First-principles data

formula	space group	system	functional	remark	result	measured
ZrTaNbN	P4/nmm, #129	-	SG4	doubtful: it includes the strain energy of another functional's geometry	mixing energy relative to ZrNb2N and ZrTa2N in the P4/nmm structure -2.424 meV per atom	-
ScZrTe (001)	P4/nmm, #129	7.9 Å thick film	HISS	-	mean density of states in a window of roughly ±0.2 eV centred on E_F 1.024 states/eV per atom	-
ZnSnO3	Pnc2, #30	neutral vacancy on the O sublattice (V_O) (site 4 of 4), simulation box of 40 atoms	r²SCAN	-	average outward breathing displacement of the defect's nearest neighbours -0.008 angstrom; largest displacement magnitude among host-lattice atoms 0.270 angstrom	-
Zr6AlN (11-20)	R-3, #148	12.6 Å thick film	GGA-PBEsol	-	WF 3.60 eV	-
VB2F8	C2/m	O substituting for F (site 3 of 3), 12.5% O	HSE12s	doubtful	calculated largest energy gap near the Fermi level 4.862 eV	-
scheelite-type CaMoO4	I41/a	Ta substituting for Mo, 1 in 8	r²SCANh	doubtful: the run may have ended in a false, metastable or unconverged electronic or spin state	calculated largest energy gap near the Fermi level 3.937 eV; calculated gap between the highest occupied and lowest unoccupied levels 0.000 eV; largest on-site spin moment 0.154 Bohr magnetons	undoped CaMoO4 (tetragonal scheelite, I41/a): band gap = 4.5 eV (single crystal, optical absorption)
YWN3 (001)	Cmcm, #63	6.0 Å thick film	HSE	-	average nearest-neighbor distance 1.900 angstrom; film thickness measured between the outermost atomic centers 5.386 angstrom; minimum atomic pair distance r_min 1.738 angstrom	-
La3Rh2Ag2Ge4	Immm	-	r²SCAN	-	a 4.214 angstrom; lattice parameter b 4.357 angstrom; lattice parameter c 25.82 angstrom	-
Sr3Cu4Al2	C2/m, #12	-	GGA-PBEsol	-	lowest ω_opt(Γ) (< 0 if imaginary) 71.93 cm⁻¹	-
ordered Ba0.5Sr0.125Ca0.375	P4/mmm, #123	-	r²SCAN	-	a 6.824 angstrom; lattice parameter c 9.637 angstrom	-
LaScNi4	F-43m	Ta substituting for Sc, 1 in 4	r²SCAN+rVV10	-	substitution energy E_sub 2.08 eV	-
Ti2PdNi2 (100)	P4/mbm, #127	10.1 Å thick film	TM	-	WF 4.05 eV	-